{"formula": "ordered Si0.5Ge0.25Sn0.25", "sg": "R3m, no. 160", "case": "under +1.5% shear between [11-20] and [0001]", "xc": "PW91", "mean density of states in a window of roughly ±0.2 eV centred on EF [states/eV per atom]": 0.048, "elastic strain energy [meV/atom]": 0.682, "shearing stress (τ) [GPa]": 0.566}
{"formula": "V2FeNiSb8", "sg": "P2/m, no. 10", "xc": "PBE", "largest local spin magnetic moment μ_spin [Bohr magnetons]": 1.750}
{"formula": "CdCaO2", "sg": "P-4m2, no. 115", "xc": "PBEsol", "VRH shear modulus G [GPa]": 15.00, "Young's modulus (Voigt–Reuss–Hill average) [GPa]": 42.24, "stiffness matrix element C11 [GPa]": 136.1, "stiffness matrix element C12 [GPa]": 76.17, "stiffness matrix element C13 [GPa]": 84.97}
{"formula": "LiAg3O2", "sg": "Ibam, no. 72", "case": "under +2.25% shear between [010] and [001]", "xc": "PBEsol", "electron band mass [m0]": 1.71}
{"formula": "Zn3S2Se", "sg": "P3m1, no. 156", "xc": "PBE+D3", "harmonic mean of the directional hole effective masses [m0]": 0.322}
{"formula": "La2GaAlO6", "sg": "P4/mmm", "xc": "r2SCANh", "calculated electronic band gap [eV]": 4.77}
{"formula": "Ta4FeS8", "sg": "F-43m, no. 216", "xc": "PET-OMat-S (machine-learned potential)", "compression modulus [GPa]": 82}
{"formula": "LiTl3Ga3Bi", "sg": "P4mm, no. 99", "xc": "PBEsol", "a [Å]": 4.879, "c-axis lattice parameter [Å]": 7.870, "crystallographic density Dx [g/cm^3]": 9.204, "⟨dNN⟩ [Å]": 2.944, "minimum first-shell distance around Bi [Å]": 3.020, "longest Bi–neighbour distance in the first coordination sphere [Å]": 3.671}
{"formula": "Sc6CdB2Sb", "sg": "P4/mmm, no. 123", "case": "+3.6% strain along the [001] axis, no transverse cell relaxation", "xc": "PET-OMAD-S (machine-learned potential)", "elastic strain energy [meV/atom]": 12.81, "uniaxial stress (tension positive) [GPa]": 5.662}
{"formula": "Sc3YGa2N6", "sg": "Cm, no. 8", "case": "in the Sc3YAl2N6 lattice", "xc": "PBEsol", "⟨dNN⟩ [Å]": 2.007, "mean Ga-site bond distance (CN = 4) [Å]": 1.993}
{"formula": "PtP2 (platinum diphosphide)", "sg": "P-3m1, no. 164", "xc": "r2SCAN+rVV10", "mean density of states in a window of roughly ±0.4 eV centred on EF [states/eV per atom]": 0.349}
{"formula": "ordered Sn0.0625Si0.4375Ge0.5", "sg": "P-4m2, no. 115", "case": "P = 6 GPa", "xc": "PBEsol", "V/N [Å^3/atom]": 20.6}
{"formula": "ordered Si0.5Ge0.5", "sg": "R-3m, no. 166", "xc": "r2SCAN", "V/N [Å^3/atom]": 21.4}
{"formula": "ordered Ta0.75Nb0.25Si", "sg": "Pmmm, no. 47", "xc": "PBE", "V/N [Å^3/atom]": 17.1}
{"formula": "YScInN3", "sg": "P3m1, no. 156", "xc": "GW (G0W0 from PBE)", "calculated electronic band gap [eV]": 1.97}
{"formula": "PbSi4Ge5", "sg": "R3m, no. 160", "xc": "MACE-MPA-0 (machine-learned potential)", "remark": "without LO-TO splitting", "ω_max(Γ) [cm⁻¹]": 396}
{"formula": "ordered W0.75Mo0.25S2", "sg": "Imm2, no. 44", "case": "+0.75% (010) biaxial strain", "xc": "PBE+D3(BJ)", "harmonic mean of the directional hole effective masses [m0]": 0.626, "elastic strain energy [meV/atom]": 1.648, "mean in-plane normal stress in the tension-positive convention [GPa]": 2.173}
{"formula": "NaTa3O8", "sg": "Pmmn, no. 59", "case": "uniaxial strain ε = -1.2% along [010]", "xc": "PBEsol", "remark": "doubtful", "harmonic mean of the directional hole effective masses [m0]": 2.566}
{"formula": "BaCoPdAs2", "sg": "I-4m2", "xc": "PBEsol", "remark": "not the ground state", "crystallographic density Dx [g/cm^3]": 7.327, "⟨dNN⟩ [Å]": 2.616, "a [Å]": 4.092, "c-axis lattice parameter [Å]": 12.25, "mean Pd-site bond distance (CN = 4) [Å]": 2.422}
{"formula": "SnPtS4", "sg": "C2/m, no. 12", "xc": "rVV10", "electron band mass [m0]": 0.41}
{"formula": "antiferrodistortive STO", "xc": "MACE-MPA-0 (machine-learned potential)", "V/N [Å^3/atom]": 12.2, "measured": "volume 11.84 Å³/atom (diffraction)"}
{"formula": "GeSi5C6", "sg": "P3m1", "xc": "GW (G0W0 from PBE)", "calculated lowest direct band-gap energy E_dir [eV]": 4.018}
{"formula": "ordered Ba0.5Ca0.5Ti0.5Zr0.5O3", "sg": "F-43m, no. 216", "xc": "TPSS", "remark": "doubtful", "harmonic mean of the directional hole effective masses [m0]": 1.234}
{"formula": "TaV3O8", "sg": "Cmmm, no. 65", "xc": "PBE", "mean density of states in a window of roughly ±0.4 eV centred on EF [states/eV per atom]": 0.444, "spin polarisation near the Fermi level [%]": 96.56, "largest local spin magnetic moment μ_spin [Bohr magnetons]": 1.094}
{"formula": "GaAl5P3As3", "sg": "P3m1, no. 156", "xc": "HSEsol", "calculated lowest direct band-gap energy E_dir [eV]": 2.204}
{"formula": "ordered Sn0.375Ge0.625", "sg": "P3m1, no. 156", "case": "+1% biaxial strain in (0001), no Poisson relaxation", "xc": "PBE", "calculated electronic band gap [eV]": 0.00}
{"formula": "NaCuBr2", "sg": "P4/mmm, no. 123", "xc": "LDA", "remark": "doubtful: the gap is so narrow that the bands may be inverted", "electron band mass [m0]": 0.21}
{"formula": "ordered Sr0.5Ca0.5AlO3", "sg": "P4/mmm, no. 123", "case": "P = 9 GPa", "xc": "PBEsol", "calculated electronic band gap [eV]": 0.00}
{"formula": "HfZr3O8", "sg": "Pmm2", "case": "-1% biaxial strain in the (001) plane", "xc": "PBEsol", "remark": "doubtful", "harmonic mean of the directional hole effective masses [m0]": 1.181}
{"formula": "Mo3Nb2Cr3N8", "sg": "Pm, no. 6", "xc": "MACE-MPA-0 (machine-learned potential)", "remark": "not the ground state; doubtful: it relaxed to a cell whose proportions differ from the given one's by over 8%", "compression modulus [GPa]": 246}
{"formula": "hexagonal lanthana", "sg": "P-3m1, no. 164", "case": "uniaxial strain ε = -2% along [0001]", "xc": "r2SCAN+D3(BJ)", "electron band mass [m0]": 1.25}
{"formula": "CrTaC2", "sg": "R-3m, no. 166", "case": "moments aligned ferromagnetically", "xc": "r2SCAN", "remark": "doubtful", "formation enthalpy [eV/atom]": -0.35}